SnSi₅Ge₆ (#156), silicon-site boron (BSi) (site 2 of 5), 1 of 20 replaced by DFT (PBEsol) => computed HOMO-LUMO energy gap ΔE_HL 0.000 eV
In₂PAs(001) surface (#198), 7.4 Å thick film by hybrid DFT (HSE06) (remark: doubtful: the cells may differ in a second way, such as a distortion that only some of them made, so their differences needn't come from the stated change) => EA 3.7 eV
SnCs₂I₄Cl₂ (#139) by PET-OMat-S (machine-learned potential) => heat of formation -1.3 eV/atom
HfTi₂N₃ (hafnium titanium nitride) (#164), neutral missing nitrogen atom (VN) (next to 6 Ti), 24 atoms/cell by DFT (r2SCAN) => mean radial shift ⟨Δr⟩ of the defect's first neighbours (negative if inward) 0.067 Å, max. displacement of host atoms 0.067 Å
TaWSe₂Te₂ (#156), selenium-site bismuth (BiSe) (next to 3 W), 1 of 8 replaced by DFT (r2SCAN) (remark: doubtful: it includes the strain energy of another functional's geometry) => substitutional energy 2.2 eV
ZrTiN2 (R-3m), neutral Ti vacancy, 28-atom cell, from the pure elements by DFT (PBEsol) (remark: doubtful) => formation enthalpy 3.5 eV
Ti₂BaAs₂O (#123), titanium-site manganese (MnTi), 1 of 8 replaced by DFT (PBE) (remark: doubtful: it includes the strain energy of another functional's geometry) => substitutional energy 2.0 eV
VMo₃N₄ (vanadium molybdenum nitride) (#164), neutral missing molybdenum atom (Va_Mo) (site 1 of 2), 32 atoms/cell by DFT (r2SCAN) => density of states within about 0.4 eV of the Fermi energy 0.419 states/eV per atom
orthorhombic ZnCl₂(100) surface, 9.6 Å thick film by PBE0@PBE => computed lowest direct bandgap 5.547 eV
SnGeSb4Te8 (C2/m), sheet, 2 layers by rev-vdW-DF2 => EA 4.4 eV
K-Zn-Bi compound KZnBi (#129), zinc-site gallium (GaZn), 12.5% Ga-doped by DFT (r2SCAN) => cell parameter a 4.797 Å, unit-cell edge length c 8.092 Å, ⟨d_NN⟩ (dopant site, 4-fold coordination) 2.893 Å, change in cell volume per atom 1.082 %
GaAl₄P₅ (gallium aluminum phosphide) (#119), (100) slab, 3.9 Å thick film by DFT (PBE) => surface energy γ 0.7 J m⁻²
In₃GaP₄ (indium gallium phosphide) (#38), gallium-site aluminum (AlGa), 1 of 4 replaced by PBE0@PBE => computed largest energy gap near the Fermi level 2.111 eV, computed HOMO-LUMO energy gap ΔE_HL 2.111 eV [expt.: In0.75Ga0.25P (P63mc): band gap 1.6 eV (nanostructure, 10 K, photoluminescence assigned to band-to-band emission)]
ZrSSe (P3m1), neutral S-on-Se antisite (site 2 of 3), 36-atom cell, from the pure elements by r2SCAN+rVV10 (remark: doubtful: it includes the strain energy of another functional's geometry) => formation enthalpy -0.4 eV
Na-Zn-Sn compound Na₆ZnSn₂ (#12) by MS2 => density of states within about 0.4 eV of the Fermi energy 0.145 states/eV per atom
ilmenite-type NbLiO₃(0001) surface, 14.2 Å thick film by DFT (PBEsol) => ionization potential (IP) 6.7 eV
Ga₂InP₂As(100) surface (#44), 6.1 Å thick film by HSE06@PBE => ionization potential (IP) 5.6 eV
ZrTiO₄ (zirconium titanium oxide) (#51), (100) slab, 7.8 Å thick film by TPSS (remark: doubtful: it includes the strain energy of another functional's geometry) => surface energy γ 0.7 J m⁻²
YScAlN₃ (yttrium scandium aluminum nitride) (#156), (112̄0) slab, 4.7 Å thick film by DFT (LDA) => ionization potential (IP) 3.7 eV
Re-Al compound ReAl₆ (#63), aluminum-site zinc (ZnAl) (site 2 of 3), 1 of 24 replaced by DFT (r2SCAN) => density of states within about 0.4 eV of the Fermi energy 0.240 states/eV per atom
Ni-In compound Ni₂In₃ (#164), (0001) slab, 15.8 Å thick film by PW91 => density of states within about 0.2 eV of the Fermi energy 0.365 states/eV per atom
anatase-type ZrO2 (I41/amd), (100) surface, 4.0 Å film by HSE06@PBE => EA 2.4 eV [expt.: ZrO2 (phase not stated): electron affinity 2.07 eV]
BaSrZr₂O₆ (barium strontium zirconium oxide) (#121), (100) slab, 11.8 Å thick film by MACE-MPA-0+D3(BJ) (machine-learned potential) => surface energy γ 1.3 J m⁻²
SnSiO₄ (#88) by DFT (PBE) => ρ 5.755 g/cm^3, average nearest-neighbor distance 1.742 Å, cell parameter a 4.710 Å, unit-cell edge length c 10.97 Å, mean separation ⟨d⟩ between silicon and its 4 closest neighbors 1.670 Å
Cu2Sb-type AlMnGe (#129), germanium-site silicon (SiGe), 12.5% Si-doped by DFT (r2SCAN) => cell parameter a 3.848 Å, unit-cell edge length c 5.961 Å, ⟨d_NN⟩ (dopant site, 9-fold coordination) 2.583 Å, change in cell volume per atom -0.811 %
Sn₂HfTe₂S₃Se, two-dimensional crystal by DFT (r2SCAN) => density of states within about 0.4 eV of the Fermi energy 0.206 states/eV per atom
body-centered tetragonal Sn(110) surface (#139), 10.0 Å thick film by DFT (PBEsol) => WF 4.2 eV [expt.: Sn (β, I41/amd): work function 4.5 eV (outgassed surface, photoelectric threshold)]
MoTiS₂Te₂ (#187), sulfur-site nitrogen (NS), 1 of 8 replaced by SevenNet-0 (machine-learned potential) (remark: doubtful: it includes the strain energy of another functional's geometry) => substitutional energy 2.7 eV
TiHf₂Se₃Te₃ (#8), two-dimensional crystal, number of layers: 1 by DFT (r2SCAN) => computed band gap 0.0 eV
PbSi₂Ge₃(010) surface (#44), 12.2 Å thick film by DFT (PBE) => WF 4.4 eV
Fe-Pd compound FePd (#166), palladium-site silver (AgPd), 25% Ag-doped by DFT (PBE) => cell parameter a 2.726 Å, unit-cell edge length c 13.21 Å, ⟨d_NN⟩ (dopant site, 12-fold coordination) 2.716 Å, change in cell volume per atom 1.802 %
HfSSe (#156), two-dimensional crystal, 2 layers thick by DFT (PBEsol) => ionization potential (IP) 5.7 eV